Relaxed structures from a DFT study of interstitial P in ZrSiO4 (I41/amd)

They can include metastable forms and reference structures, such as a clean host or a free molecule. Learned potentials proposed many of the starting structures, and made any amorphous part.

A periodic cell (O64PSi16Zr16, charge -1), relaxed in HSE06 with forces of up to 0.18 eV/Å left:
97
Lattice="6.6226 -6.6226 5.988 6.6226 6.6226 5.988 -6.6226 -6.6226 5.988" pbc="T T T"
P 1.154 0.312 1.235
O -1.178 -1.675 2.658
O 1.271 -2.005 2.753
Si 0.032 -1.719 3.744
Zr 3.274 1.686 3.79
O 3.259 -0.434 4.107
O 3.363 -2.865 4.154
O 0.073 -0.459 4.775
O -0.061 -2.892 4.869
Zr 0.027 -4.983 5.239
Si 3.313 -1.637 5.214
O -4.381 -4.584 5.513
O 4.463 -4.85 5.575
O -2.025 -4.984 5.671
O 2.081 -4.969 5.669
O 2.112 1.631 5.706
O 4.525 1.626 5.651
O 2.103 -1.673 6.299
O 4.525 -1.608 6.296
Si 3.321 -4.955 6.72
Si -3.278 -4.852 6.669
Zr 0.004 -1.675 6.724
Zr 6.622 -1.684 6.725
Zr 6.576 4.884 6.715
Si 3.335 1.635 6.757
O 5.914 -6.118 7.06
O 6.598 2.8 7.122
O 0.014 -6.205 7.165
O 0.004 -3.767 7.18
O 6.548 -3.703 7.205
O 6.649 0.397 7.157
O -3.471 -6.187 7.651
O 3.277 -6.174 7.799
O -3.256 -3.751 7.846
O 3.331 -3.75 7.806
O 3.344 0.419 7.826
O 3.331 2.859 7.816
Zr -3.323 -8.391 8.215
Zr 3.33 -8.268 8.228
Si -0.01 -4.991 8.24
Zr 3.317 -1.658 8.231
Si 6.642 1.617 8.229
Si 6.642 -4.928 8.297
O -1.219 -1.681 8.629
O 1.221 -1.695 8.647
O -1.221 -8.293 8.657
O 1.223 -8.311 8.663
O 7.843 -1.682 8.677
O 5.402 -1.628 8.661
O -1.251 -5.032 9.287
O 1.205 -4.98 9.318
O 5.428 1.633 9.303
O 7.859 1.64 9.301
O 5.422 -4.972 9.381
O 7.807 -4.654 9.497
Si 0.001 -8.316 9.733
Zr 3.325 -4.969 9.721
Si -0.009 -1.698 9.712
Si 6.614 -1.656 9.742
Zr 3.33 1.684 9.717
Zr 9.963 1.651 9.737
O 3.415 -9.435 10.083
O 3.304 -7.039 10.149
O 3.389 -2.881 10.104
O 9.947 -2.873 10.162
O 3.256 -0.441 10.21
O 9.936 -0.448 10.162
O -0.014 -9.516 10.816
O 0.008 -7.085 10.793
O -0.042 -2.935 10.762
O -0.032 -0.501 10.786
O 6.638 -0.431 10.803
O 6.544 -2.833 10.864
Si 3.324 -8.269 11.21
Zr 0.005 -5.008 11.22
Si 3.325 -1.708 11.226
Si 9.91 -1.663 11.235
Zr 0.009 -11.641 11.313
Zr 6.625 -4.954 11.256
O 2.098 -4.974 11.648
O 4.524 -4.991 11.657
O 2.105 -8.302 12.288
O 4.53 -8.265 12.296
O 2.141 -1.982 12.284
O 8.691 -1.663 12.299
O 11.1 -1.729 12.318
O 4.531 -1.644 12.317
Si 3.312 -5.004 12.721
Zr 6.613 -1.667 12.737
O 6.634 -6.216 13.135
O 6.626 -3.777 13.169
O 3.289 -6.223 13.787
O 3.382 -3.813 13.825
Zr 3.309 -8.275 14.222
Si 6.638 -5.012 14.234
O 5.409 -5.038 15.281
O 7.87 -5.025 15.279

A periodic cell (O64PSi16Zr16, charge -2, net moment 1 μB), relaxed in HSE06 with forces of up to 0.13 eV/Å left:
97
Lattice="6.6226 -6.6226 5.988 6.6226 6.6226 5.988 -6.6226 -6.6226 5.988" pbc="T T T"
P 1.658 0.165 1.505
O -1.194 -1.616 2.663
O 1.203 -2.102 2.757
Si 0.004 -1.734 3.755
Zr 3.346 1.675 3.769
O 3.343 -2.865 4.177
O 3.249 -0.432 4.195
O 0.087 -0.474 4.787
O -0.127 -2.893 4.89
Zr -0.065 -4.975 5.273
Si 3.304 -1.656 5.251
O -4.502 -4.618 5.472
O 4.447 -4.872 5.573
O -2.163 -5.019 5.658
O 2.04 -4.956 5.681
O 2.097 1.643 5.721
O 4.526 1.622 5.674
O 2.092 -1.701 6.331
O 4.524 -1.633 6.325
Si -3.432 -5 6.738
Si 3.295 -4.955 6.712
Zr -0.009 -1.659 6.736
Zr 6.628 -1.676 6.744
Zr 6.646 4.952 6.736
Si 3.323 1.639 6.764
O 6.118 -6.06 7.014
O 6.555 2.818 7.134
O 0.004 -6.176 7.197
O -0.036 -3.751 7.184
O 6.674 -3.729 7.175
O 6.639 0.411 7.179
O 3.303 -6.176 7.786
O 3.343 -3.751 7.797
O -3.368 -3.73 7.806
O 3.32 0.42 7.834
O 3.331 2.87 7.819
O -2.804 -6.059 7.97
Zr -3.337 -8.295 8.246
Zr 3.339 -8.269 8.223
Si 6.739 -4.999 8.243
Zr 3.316 -1.659 8.247
Si 6.609 1.638 8.244
Si 0.012 -4.954 8.27
O -1.198 -8.284 8.655
O 1.234 -8.285 8.671
O 1.215 -1.701 8.65
O 7.84 -1.651 8.691
O -1.217 -1.633 8.658
O 5.411 -1.626 8.658
O 1.266 -4.955 9.3
O 5.469 -5.019 9.322
O 5.396 1.641 9.324
O 7.819 1.644 9.323
O -1.14 -4.868 9.409
O 7.806 -4.615 9.509
Si 0.005 -8.268 9.732
Zr 3.371 -4.975 9.709
Si 0.003 -1.655 9.731
Zr 9.904 1.667 9.72
Si 6.61 -1.64 9.752
Zr 3.287 1.682 9.754
O 3.406 -9.435 10.098
O 3.316 -7.039 10.149
O 3.434 -2.894 10.091
O 9.973 -2.857 10.161
O 3.219 -0.474 10.195
O 9.921 -0.429 10.165
O -0.043 -9.479 10.808
O 0.008 -7.051 10.804
O -0.036 -2.864 10.806
O 0.06 -0.43 10.787
O 6.615 -0.416 10.821
O 6.522 -2.811 10.871
Zr -0.039 -11.569 11.21
Si 3.32 -8.264 11.217
Zr 0.026 -4.954 11.25
Zr 6.641 -4.939 11.216
Si 3.302 -1.735 11.227
Si 9.925 -1.646 11.237
O 2.11 -4.981 11.647
O 4.533 -4.982 11.646
O 2.103 -2.104 12.225
O 2.089 -8.273 12.278
O 4.518 -8.25 12.312
O 8.696 -1.664 12.299
O 11.129 -1.66 12.314
O 4.501 -1.616 12.319
Si 3.32 -4.985 12.726
Zr 6.591 -1.645 12.746
O 6.609 -6.203 13.136
O 6.598 -3.752 13.149
O 3.29 -6.213 13.79
O 3.374 -3.805 13.836
Zr 3.301 -8.3 14.226
Si 6.606 -4.983 14.205
O 7.832 -4.977 15.247
O 5.403 -4.999 15.295

A periodic cell (O64PSi16Zr16, charge -3), relaxed in HSE06:
97
Lattice="6.6226 -6.6226 5.988 6.6226 6.6226 5.988 -6.6226 -6.6226 5.988" pbc="T T T"
P 1.715 0.316 1.977
O 1.21 -2.1 2.745
O -1.192 -1.592 2.673
Zr 3.255 1.604 3.652
Si 0.023 -1.708 3.753
O 3.342 -2.862 4.153
O 3.443 -0.449 4.231
O 0.099 -0.457 4.793
O -0.112 -2.872 4.883
Zr -0.079 -4.962 5.26
Si 3.351 -1.681 5.254
O -4.514 -4.863 5.537
O 4.4 -4.822 5.547
O -2.159 -4.984 5.616
O 2.02 -4.947 5.662
O 2.082 1.596 5.686
O 4.535 1.626 5.707
O 2.113 -1.696 6.31
O 4.545 -1.701 6.356
Si 3.267 -4.963 6.701
Zr 0.004 -1.651 6.734
Zr 6.641 -1.675 6.75
Si 3.304 1.625 6.742
Si -3.381 -5.102 6.792
Zr 6.688 5.071 6.774
O 6.007 -6.048 6.935
O 6.558 2.867 7.131
O 0.073 -6.174 7.177
O -0.064 -3.749 7.181
O 6.624 -3.74 7.155
O 6.629 0.429 7.179
O 3.264 -6.196 7.764
O -2.508 -6.148 7.811
O 3.304 -3.769 7.802
O -3.301 -3.749 7.776
O 3.304 0.406 7.825
O 3.291 2.857 7.809
Zr 3.338 -8.29 8.21
Zr -3.3 -8.215 8.247
Si 6.625 -5.025 8.223
Zr 3.324 -1.674 8.241
Si 6.598 1.673 8.225
Si -0.035 -4.963 8.263
O 1.226 -1.697 8.643
O -1.164 -8.326 8.652
O 1.254 -8.278 8.67
O -1.203 -1.625 8.668
O 5.417 -1.643 8.664
O 7.842 -1.639 8.687
O 1.226 -4.958 9.299
O 5.377 -5.047 9.316
O 5.383 1.665 9.3
O 7.804 1.658 9.311
O -1.17 -4.848 9.417
O 7.671 -4.436 9.513
Si 0.03 -8.27 9.738
Zr 3.312 -4.996 9.715
Si 0.022 -1.652 9.737
Zr 9.887 1.678 9.704
Si 6.616 -1.636 9.756
Zr 3.277 1.655 9.762
O 3.363 -9.469 10.12
O 3.388 -2.912 10.102
O 9.961 -2.869 10.135
O 3.306 -7.064 10.15
O 3.282 -0.494 10.17
O 9.941 -0.435 10.172
O 0.004 -9.48 10.814
O 0.014 -7.055 10.811
O 0 -2.841 10.824
O 0.094 -0.422 10.787
O 6.621 -0.397 10.805
O 6.485 -2.77 10.905
Zr -0.075 -11.576 11.226
Si 3.323 -8.283 11.224
Zr -0.026 -4.928 11.246
Zr 6.623 -4.906 11.201
Si 3.322 -1.737 11.221
Si 9.946 -1.673 11.225
O 2.09 -4.975 11.648
O 4.514 -4.988 11.65
O 2.1 -1.934 12.238
O 2.102 -8.296 12.294
O 4.532 -8.248 12.306
O 4.522 -1.681 12.306
O 8.713 -1.685 12.288
O 11.15 -1.691 12.311
Si 3.302 -4.983 12.729
Zr 6.604 -1.633 12.75
O 6.607 -6.209 13.15
O 6.617 -3.755 13.144
O 3.279 -6.215 13.792
O 3.341 -3.786 13.818
Zr 3.317 -8.326 14.234
Si 6.608 -4.98 14.207
O 5.393 -4.991 15.285
O 7.829 -4.968 15.255

A periodic cell (O64PSi16Zr16, charge -4, net moment 1 μB), relaxed in HSE06:
97
Lattice="6.6226 -6.6226 5.988 6.6226 6.6226 5.988 -6.6226 -6.6226 5.988" pbc="T T T"
P 1.657 0.314 1.498
O 1.217 -2.002 2.744
O -1.213 -1.62 2.682
Zr 3.287 1.629 3.63
Si 0.009 -1.706 3.748
O 3.33 -2.838 4.15
O 3.305 -0.422 4.204
O 0.069 -0.462 4.798
O -0.089 -2.877 4.874
Zr -0.018 -4.968 5.247
Si 3.318 -1.657 5.24
O 4.436 -4.788 5.531
O -4.411 -4.63 5.467
O -2.081 -5.004 5.608
O 2.062 -4.942 5.671
O 2.075 1.632 5.721
O 4.539 1.615 5.693
O 2.101 -1.69 6.321
O 4.529 -1.647 6.325
Si -3.31 -5.076 6.744
Si 3.327 -4.958 6.702
Zr -0.005 -1.654 6.729
Zr 6.631 -1.685 6.733
Si 3.316 1.637 6.739
Zr 6.653 5.121 6.754
O 5.788 -6.042 7.054
O 6.584 2.861 7.132
O 0.088 -6.178 7.185
O -0.039 -3.752 7.171
O 6.629 -3.738 7.199
O 6.652 0.419 7.177
O 3.224 -6.178 7.783
O 3.35 -3.752 7.797
O -3.317 -3.737 7.768
O 3.322 0.413 7.813
O 3.321 2.871 7.803
O -2.475 -6.041 7.913
Zr 3.337 -8.263 8.204
Zr -3.341 -8.125 8.214
Si 6.621 -5.076 8.224
Zr 3.316 -1.654 8.239
Si 6.626 1.668 8.22
Si -0.016 -4.958 8.265
O 1.211 -1.69 8.647
O -1.217 -1.647 8.643
O -1.179 -8.299 8.654
O 1.245 -8.296 8.674
O 7.835 -1.655 8.676
O 5.407 -1.626 8.659
O 1.25 -4.941 9.296
O 5.412 1.66 9.293
O 7.831 1.666 9.311
O 5.393 -5.004 9.36
O -1.125 -4.788 9.437
O 7.721 -4.627 9.502
Si 0.017 -8.278 9.742
Zr 3.329 -4.968 9.722
Si -0.006 -1.657 9.729
Si 6.612 -1.64 9.745
Zr 3.301 1.698 9.742
Zr 9.941 1.711 9.705
O 3.413 -9.419 10.083
O 3.401 -2.878 10.094
O 9.936 -2.851 10.125
O 3.301 -7.03 10.157
O 3.243 -0.463 10.17
O 9.925 -0.424 10.158
O -0.002 -9.474 10.831
O 0.009 -7.046 10.798
O -0.018 -2.838 10.818
O 0.008 -0.421 10.764
O 6.634 -0.408 10.799
O 6.521 -2.796 10.873
Si 3.322 -8.262 11.211
Zr -0.005 -4.911 11.249
Zr 6.632 -4.925 11.215
Si 3.303 -1.706 11.221
Si 9.918 -1.655 11.214
Zr 0.024 -11.616 11.336
O 2.103 -4.957 11.646
O 4.522 -4.963 11.663
O 2.095 -2.002 12.224
O 2.099 -8.277 12.28
O 4.527 -8.248 12.296
O 8.689 -1.673 12.282
O 11.114 -1.676 12.303
O 4.525 -1.62 12.286
Si 3.308 -4.955 12.736
Zr 6.597 -1.64 12.753
O 6.612 -6.21 13.143
O 6.614 -3.751 13.153
O 3.281 -6.204 13.779
O 3.35 -3.761 13.824
Zr 3.304 -8.308 14.221
Si 6.618 -4.985 14.216
O 7.859 -4.99 15.233
O 5.395 -5.006 15.263

A periodic cell (O64PSi16Zr16, charge -5), relaxed in HSE06 with forces of up to 0.17 eV/Å left:
97
Lattice="6.6226 -6.6226 5.988 6.6226 6.6226 5.988 -6.6226 -6.6226 5.988" pbc="T T T"
P 1.656 0.378 1.497
O -1.229 -1.628 2.704
O 1.243 -1.974 2.758
Zr 3.269 1.603 3.601
Si 0.019 -1.686 3.741
O 3.332 -2.86 4.176
O 3.333 -0.422 4.228
O 0.067 -0.457 4.809
O -0.075 -2.868 4.866
Zr -0.006 -4.964 5.238
Si 3.327 -1.67 5.241
O 4.431 -4.786 5.524
O -4.404 -4.644 5.456
O -2.06 -5.002 5.598
O 2.06 -4.946 5.678
O 2.068 1.628 5.739
O 4.551 1.613 5.714
O 2.105 -1.69 6.323
O 4.531 -1.659 6.339
Si -3.284 -5.106 6.734
Si 3.332 -4.962 6.701
Zr -0.003 -1.657 6.728
Zr 6.63 -1.697 6.733
Si 3.319 1.634 6.741
Zr 6.666 5.22 6.792
O 5.744 -6.021 7.033
O 6.601 2.86 7.134
O 0.096 -6.181 7.183
O -0.039 -3.756 7.169
O 6.618 -3.742 7.223
O 6.658 0.408 7.186
O -3.306 -3.74 7.745
O 3.216 -6.18 7.784
O 3.349 -3.756 7.799
O 3.326 0.408 7.813
O 3.32 2.869 7.805
O -2.432 -6.021 7.936
Zr 3.339 -8.266 8.201
Zr -3.352 -8.031 8.179
Si 6.596 -5.108 8.234
Zr 3.313 -1.656 8.241
Si 6.632 1.668 8.216
Si -0.022 -4.963 8.267
O -1.22 -1.659 8.63
O 1.206 -1.69 8.644
O -1.175 -8.298 8.651
O 1.247 -8.302 8.677
O 7.835 -1.663 8.675
O 5.405 -1.629 8.668
O 1.252 -4.947 9.288
O 5.415 1.661 9.288
O 7.83 1.663 9.315
O 5.371 -5.002 9.369
O -1.12 -4.786 9.444
O 7.714 -4.643 9.513
Si 0.016 -8.282 9.745
Zr 3.315 -4.965 9.731
Si -0.015 -1.67 9.727
Si 6.615 -1.642 9.745
Zr 3.3 1.697 9.734
Zr 9.947 1.724 9.699
O 3.406 -9.423 10.085
O 3.386 -2.868 10.101
O 9.929 -2.854 10.119
O 3.295 -7.031 10.159
O 3.245 -0.458 10.159
O 9.924 -0.427 10.156
O -0.021 -0.422 10.74
O 0.004 -9.477 10.837
O 0.011 -7.049 10.8
O -0.019 -2.861 10.791
O 6.639 -0.409 10.796
O 6.529 -2.8 10.871
Si 3.32 -8.264 11.21
Zr 6.633 -4.926 11.224
Si 3.293 -1.687 11.227
Si 9.919 -1.66 11.211
Zr -0.012 -4.899 11.255
Zr 0.042 -11.642 11.365
O 2.104 -4.961 11.642
O 4.52 -4.962 11.668
O 2.07 -1.974 12.212
O 2.1 -8.285 12.281
O 4.53 -8.251 12.287
O 8.688 -1.679 12.279
O 11.11 -1.675 12.305
O 4.54 -1.628 12.264
Si 3.303 -4.955 12.741
Zr 6.594 -1.643 12.758
O 6.608 -6.216 13.143
O 6.614 -3.754 13.15
O 3.276 -6.215 13.77
O 3.333 -3.763 13.822
Zr 3.306 -8.319 14.22
Si 6.615 -4.988 14.215
O 5.384 -5.009 15.241
O 7.866 -4.994 15.216

A periodic cell (O64PSi16Zr16, charge +5), relaxed in DD-RSH-CAM:
97
Lattice="6.6226 -6.6226 5.988 6.6226 6.6226 5.988 -6.6226 -6.6226 5.988" pbc="T T T"
O -1.219 -1.685 2.605
O 1.183 -1.657 2.624
Si -0.022 -1.708 3.702
Zr 3.503 1.362 3.859
O 3.27 -2.949 4.143
O 3.322 -0.574 4.172
O -0.008 -2.904 4.791
O 0.015 -0.496 4.791
Zr -0.036 -4.963 5.253
Si 3.301 -1.789 5.252
O 2.099 -5.021 5.637
O 4.548 -4.981 5.647
O 2.111 1.529 5.633
O -4.634 -5.003 5.656
O -2.191 -4.853 5.744
O 4.532 1.583 5.681
O 2.099 -1.726 6.317
O 4.52 -1.745 6.303
Zr 6.567 -1.539 6.648
Si -3.449 -4.967 6.746
Si 3.314 -5.013 6.711
Zr 0.046 -1.723 6.702
Zr 6.589 4.858 6.708
Si 3.29 1.594 6.752
O 0.013 -3.772 7.138
O 6.651 0.444 7.148
O -0.044 -6.174 7.175
O 6.596 -6.102 7.165
O 6.614 2.835 7.158
O 6.871 -3.706 7.69
O 3.309 -6.23 7.772
O -3.302 -6.145 7.846
O 3.339 -3.815 7.809
O 3.299 0.397 7.825
O 3.277 2.815 7.801
Zr -3.35 -8.342 8.188
Zr 3.289 -8.327 8.205
Si 0.004 -4.958 8.225
Zr 3.277 -1.678 8.246
P 6.581 -5.107 8.264
Si 6.603 1.639 8.252
O -1.218 -1.743 8.641
O 1.193 -1.674 8.639
O 7.894 -1.678 8.638
O 5.425 -1.537 8.579
O -1.235 -8.327 8.686
O 1.171 -8.312 8.682
Si 8.161 -3.325 9.013
O 7.853 -5.07 9.247
O 5.468 -5.168 9.25
O 1.195 -4.99 9.307
O -1.21 -4.919 9.304
O 5.401 1.616 9.338
O 7.811 1.581 9.318
Zr 3.24 -5.001 9.669
Si 0 -1.7 9.719
Si 6.546 -1.561 9.687
Zr 3.298 1.639 9.724
Zr 9.888 1.644 9.734
Si -0.028 -8.329 9.764
O 3.276 -9.501 10.117
O 3.313 -7.075 10.101
O 9.504 -3.006 10.089
O 3.341 -2.874 10.118
O 9.933 -0.549 10.083
O 6.921 -3.068 10.249
O 3.314 -0.45 10.164
O -0.057 -7.077 10.798
O 0.009 -2.903 10.801
O -0.046 -0.493 10.799
O -0.014 -9.512 10.886
O 6.565 -0.54 10.876
Zr -0.035 -11.674 11.028
Si 3.29 -8.281 11.169
Zr 0.048 -4.961 11.238
Si 3.308 -1.674 11.216
Si 9.809 -1.719 11.194
Zr 6.594 -5.127 11.31
O 2.106 -4.959 11.608
O 4.53 -4.942 11.583
O 4.526 -8.28 12.248
O 11.069 -1.819 12.195
O 2.104 -8.223 12.276
O 2.09 -1.666 12.291
O 4.531 -1.72 12.292
O 8.631 -1.683 12.289
Si 3.322 -4.901 12.659
Zr 6.587 -1.595 12.864
O 6.613 -3.783 13.032
O 6.576 -6.213 13.124
O 3.343 -6.115 13.741
O 3.284 -3.748 13.773
O 2.85 -10.333 13.87
Zr 3.475 -8.056 14.055
Si 6.599 -4.961 14.154
O 5.391 -4.969 15.232
O 7.794 -4.976 15.24

A periodic cell (O64PSi16Zr16, charge +4, net moment 1 μB), relaxed in DD-RSH-CAM:
97
Lattice="6.6226 -6.6226 5.988 6.6226 6.6226 5.988 -6.6226 -6.6226 5.988" pbc="T T T"
O -1.214 -1.671 2.605
O 1.19 -1.679 2.615
Si -0.01 -1.699 3.695
Zr 3.446 1.37 3.912
O 3.266 -2.953 4.141
O 3.343 -0.587 4.186
O -0.011 -2.901 4.785
O 0.031 -0.507 4.792
Zr -0.035 -4.961 5.265
Si 3.309 -1.8 5.257
O -4.633 -5.021 5.635
O 2.079 -5.018 5.643
O 4.51 -4.978 5.573
O 4.563 1.59 5.716
O -2.204 -4.866 5.751
O 2.149 1.519 5.752
O 4.529 -1.77 6.312
O 2.108 -1.724 6.323
Si 3.307 -5.003 6.694
Zr 0.038 -1.708 6.691
Zr 6.582 -1.545 6.664
Zr 6.595 4.878 6.708
Si -3.471 -4.976 6.762
Si 3.351 1.597 6.81
O 6.546 -6.094 7.114
O 0.004 -3.772 7.141
O -0.049 -6.178 7.183
O 6.657 0.442 7.16
O 6.614 2.84 7.162
O 6.844 -3.705 7.713
O -3.304 -6.16 7.847
O 3.348 -6.22 7.762
O 3.317 -3.807 7.805
O 3.337 2.825 7.845
P 5.914 -4.958 7.882
O 3.364 0.396 7.872
Zr -3.346 -8.328 8.196
Zr 3.299 -8.325 8.211
Si -0.016 -4.958 8.235
Zr 3.279 -1.673 8.254
Si 6.61 1.645 8.255
O -1.219 -1.747 8.641
O 1.196 -1.682 8.634
O 7.88 -1.73 8.635
O 5.421 -1.531 8.592
O -1.224 -8.34 8.683
O 1.18 -8.312 8.684
Si 8.106 -3.437 9.008
O 5.463 -5.162 9.305
O 1.191 -4.997 9.307
O -1.218 -4.91 9.315
O 7.818 1.59 9.316
O 5.415 1.621 9.353
O 8.047 -4.997 9.463
Zr 3.237 -5 9.713
Si 0.002 -1.716 9.709
Si 6.556 -1.567 9.69
Zr 9.891 1.639 9.705
Si -0.022 -8.333 9.765
Zr 3.318 1.64 9.758
O 3.276 -9.497 10.135
O 3.31 -7.078 10.104
O 3.339 -2.876 10.125
O 9.55 -2.95 10.071
O 9.929 -0.52 10.088
O 3.312 -0.457 10.176
O 6.886 -3.051 10.286
O -0.054 -7.085 10.802
O 0.02 -2.905 10.803
O -0.034 -0.501 10.773
O -0.006 -9.522 10.882
O 6.584 -0.529 10.871
Zr -0.014 -11.691 10.966
Si 3.289 -8.276 11.184
Zr 6.693 -5.115 11.217
Zr 0.041 -4.963 11.234
Si 3.313 -1.679 11.225
Si 9.821 -1.71 11.186
O 2.117 -4.967 11.617
O 4.546 -4.958 11.577
O 11.083 -1.8 12.195
O 4.516 -8.287 12.265
O 2.092 -8.208 12.275
O 2.093 -1.67 12.293
O 4.538 -1.719 12.293
O 8.652 -1.678 12.299
Si 3.351 -4.924 12.661
Zr 6.598 -1.608 12.853
O 6.636 -3.772 13.006
O 6.604 -6.219 13.093
O 3.341 -6.139 13.743
O 2.834 -10.319 13.826
O 3.302 -3.756 13.767
Zr 3.448 -8.107 14.093
Si 6.62 -4.965 14.105
O 5.413 -4.972 15.189
O 7.815 -4.979 15.205

A periodic cell (O64PSi16Zr16, charge +3), relaxed in DD-RSH-CAM with forces of up to 0.25 eV/Å left:
97
Lattice="6.6226 -6.6226 5.988 6.6226 6.6226 5.988 -6.6226 -6.6226 5.988" pbc="T T T"
O -1.263 -1.678 2.671
O 1.135 -1.66 2.685
Si -0.076 -1.665 3.739
Zr 3.371 1.696 3.747
O 3.231 -2.844 4.161
O 3.272 -0.434 4.185
O -0.04 -2.862 4.818
O -0.034 -0.487 4.824
Zr 0.037 -4.829 5.148
Si 3.287 -1.659 5.264
O 2.135 -4.951 5.64
O 4.537 -4.955 5.641
O 2.185 1.628 5.621
O 4.57 1.688 5.644
O -2.037 -4.999 5.683
O -4.472 -4.939 5.698
O 2.078 -1.661 6.339
O 4.502 -1.669 6.327
Si 3.339 -4.949 6.734
Zr 6.599 -1.685 6.727
Si 3.369 1.685 6.738
Zr 6.514 4.935 6.718
Si -3.259 -4.933 6.753
Zr -0.026 -1.729 6.79
O 0.288 -6.203 7.059
O 0.019 -3.838 7.134
O 6.679 0.419 7.149
O 6.618 -6.196 7.156
O 6.611 -3.774 7.187
O 6.64 2.839 7.152
O 3.316 -6.151 7.823
O 3.335 -3.75 7.823
O -3.256 -3.734 7.842
O 3.354 0.473 7.8
O 3.303 2.894 7.817
O -3.317 -6.13 7.854
Si 0.076 -4.995 8.239
Si 6.621 -4.997 8.24
Zr 3.28 -1.628 8.229
Si 6.666 1.63 8.215
Zr 3.273 -8.259 8.339
Zr -3.511 -8.121 8.322
O -1.283 -8.494 8.685
O -1.252 -1.727 8.663
O 1.168 -1.736 8.679
O 7.805 -1.747 8.713
O 5.376 -1.617 8.721
O 1.272 -8.212 8.762
O -1.166 -5.089 9.239
O 1.252 -4.995 9.314
O 5.435 -5.032 9.343
O 7.854 -5.008 9.309
O 5.473 1.61 9.321
O 7.877 1.699 9.295
Si -0.005 -8.331 9.72
Zr 3.337 -4.935 9.679
Si -0.053 -1.714 9.745
Zr 3.341 1.671 9.743
Si 6.585 -1.789 9.752
Zr 9.993 1.688 9.767
O 3.172 -0.411 10.093
O 9.955 -0.404 10.119
O 3.325 -9.464 10.192
O 3.379 -7.02 10.207
O 3.255 -2.841 10.182
O 9.858 -2.834 10.199
O 0.028 -9.528 10.823
O -0.08 -7.113 10.799
O 6.441 -2.977 10.847
O -0.071 -2.925 10.812
O -0.096 -0.492 10.807
O 6.807 -0.516 10.878
Zr 6.797 -5.137 11.178
Zr 0.026 -5.023 11.241
Si 3.082 -1.58 11.18
Si 9.945 -1.583 11.19
Zr 0.045 -11.612 11.27
Si 3.306 -8.247 11.263
O 2.193 -4.963 11.622
O 4.702 -4.744 11.86
O 4.509 -8.265 12.339
O 2.092 -8.241 12.335
O 11.037 -1.654 12.342
O 1.931 -1.622 12.298
O 4.287 -1.424 12.251
O 8.656 -1.357 12.261
P 7.128 -1.005 12.405
Si 3.328 -4.947 12.736
Zr 5.429 -2.904 12.859
O 6.68 -6.351 13.18
O 6.992 -4.022 13.202
O 3.482 -3.61 13.695
O 3.305 -6.1 13.832
Zr 3.283 -8.266 14.212
Si 6.761 -5.204 14.291
O 5.465 -4.968 15.229
O 7.893 -5.134 15.407

A periodic cell (O64PSi16Zr16, charge +2, net moment 1 μB), relaxed in DD-RSH-CAM:
97
Lattice="6.6226 -6.6226 5.988 6.6226 6.6226 5.988 -6.6226 -6.6226 5.988" pbc="T T T"
O -1.219 -1.683 2.615
O 1.198 -1.68 2.632
Si -0.012 -1.697 3.696
Zr 3.455 1.39 3.92
O 3.252 -2.938 4.132
O 3.361 -0.578 4.192
O -0.007 -2.894 4.792
O 0.018 -0.507 4.791
Zr 0.001 -4.958 5.273
Si 3.3 -1.793 5.255
O 4.413 -5.072 5.435
O -4.585 -5.03 5.63
O 2.075 -4.999 5.683
O 4.566 1.591 5.722
O -2.169 -4.866 5.769
O 2.152 1.521 5.761
O 4.509 -1.783 6.322
O 2.094 -1.692 6.311
Si 3.38 -4.983 6.712
Zr 0.036 -1.691 6.699
Zr 6.584 -1.614 6.66
Zr 6.595 4.938 6.708
Si -3.446 -4.982 6.764
Si 3.351 1.6 6.815
O 6.541 -6.141 7.149
O -0.039 -6.179 7.188
O 0.009 -3.762 7.157
O 6.653 0.419 7.171
O 6.62 2.836 7.17
P 5.782 -4.899 7.732
O 3.296 -6.225 7.774
O 3.175 -3.772 7.811
O 6.901 -3.678 7.765
O 3.358 2.838 7.836
O -3.287 -6.171 7.85
O 3.371 0.394 7.87
Zr -3.345 -8.325 8.202
Zr 3.302 -8.312 8.209
Si 0.005 -4.958 8.242
Zr 3.271 -1.684 8.257
Si 6.599 1.634 8.255
O -1.226 -1.759 8.647
O 1.188 -1.674 8.638
O 7.895 -1.716 8.649
O 5.415 -1.554 8.606
O -1.221 -8.326 8.678
O 1.183 -8.301 8.68
Si 8.077 -3.467 8.984
O 5.47 -5.099 9.279
O 1.198 -5.013 9.322
O -1.211 -4.916 9.309
O 7.809 1.581 9.322
O 5.408 1.619 9.356
O 8.078 -5.009 9.488
Zr 3.28 -4.996 9.695
Si -0.003 -1.745 9.718
Si 6.568 -1.572 9.688
Zr 9.896 1.63 9.698
Si -0.019 -8.316 9.765
Zr 3.288 1.644 9.764
O 3.285 -9.491 10.137
O 3.317 -7.078 10.114
O 9.566 -2.96 10.079
O 3.337 -2.876 10.137
O 9.908 -0.542 10.069
O 3.313 -0.462 10.176
O 6.906 -3.038 10.314
O -0.053 -7.069 10.802
O 0.023 -2.946 10.794
O -0.044 -0.577 10.812
O -0.006 -9.474 10.889
O 6.584 -0.529 10.869
Zr -0.06 -11.726 11.025
Si 3.296 -8.277 11.188
Zr 6.674 -5.107 11.175
Si 3.316 -1.676 11.23
Si 9.819 -1.717 11.182
Zr 0.057 -4.975 11.251
O 2.129 -4.976 11.614
O 4.551 -4.959 11.581
O 11.073 -1.792 12.199
O 4.522 -8.288 12.268
O 2.103 -8.22 12.281
O 2.103 -1.668 12.302
O 4.545 -1.713 12.289
O 8.649 -1.68 12.293
Si 3.354 -4.928 12.661
Zr 6.604 -1.617 12.846
O 6.633 -3.76 12.988
O 6.609 -6.211 13.086
O 3.334 -6.15 13.731
O 3.293 -3.748 13.748
O 2.875 -10.33 13.84
Zr 3.438 -8.122 14.103
Si 6.633 -4.949 14.108
O 5.392 -4.95 15.135
O 7.859 -4.92 15.158
